First-principles data

- MgScRhPt [F-43m]: DFT-PBEsol V/N 15.8 A^3/atom
- TiFePb2O6 [Fm-3m]: DFT-r2SCAN electronic density of states near the Fermi level (within about 0.2 eV) 0.162 states/eV per atom, DOS spin polarization near EF 93.58 %, maximum site-projected spin moment 3.434 Bohr magnetons
- Ti₅Fe [Cmmm, orthorhombic]: DFT-PBEsol bulk modulus K 135 GPa
- CsYHgSe₃ [Cmcm, orthorhombic], [010] axis strained uniaxially by +0.75%: DFT-PBEsol calculated minimum vertical band gap 1.348 eV [measured: unstrained CsYHgSe3 (Cmcm): band gap 2.54 eV (single crystal, (001) face, single-crystal optical absorption)]
- LiMnBi [P4/nmm, tetragonal], keeping the LiMnSb lattice: DFT (LDA) electronic density of states near the Fermi level (within about 0.2 eV) 0.795 states/eV per atom, DOS spin polarization near EF -33.58 %, maximum site-projected spin moment 3.361 Bohr magnetons, magneto-crystalline anisotropy energy per atom (positive values indicate an easy axis) -0.031 meV per atom, MCA energy density (+ easy axis, − easy plane) -0.237 MJ/m³, orbital part of the moment on the most strongly magnetic element 0.097 Bohr magnetons
- NbGe2 [I4/mmm], -0.75% biaxial strain in the (001) plane: MACE-MPA-0 (machine-learned potential) V/N 16.5 A^3/atom
- Hf2AlN [R-3m]: DFT-PBEsol V/N 15.4 A^3/atom
- ZrFeRhIn [F4̄3m, cubic]: DFT-PBEsol elastic constant C44 97.18 GPa, ν_VRH 0.294, isotropic aggregate VP 5.581 km/s, vt (polycrystal) 3.014 km/s, Debye temperature derived from elastic moduli 400.0 K
- CsKTeSe [P3m1, trigonal]: WC me* 0.36 m0
- FeNi₆Ge [P4/mmm, tetragonal]: MACE-MPA-0 (machine-learned potential) elastic constant C44 116.7 GPa, ν_VRH 0.307, isotropic aggregate VP 5.951 km/s, vt (polycrystal) 3.143 km/s, Debye temperature derived from elastic moduli 466.2 K
- GaBPAs [Pmm2]: PET-OMat-S (machine-learned potential) Debye temperature derived from elastic moduli 483.6 K
- BaMg₂Si₂O₇ [C2/c, monoclinic]: DFT-HSE06 calculated E_gap 6.38 eV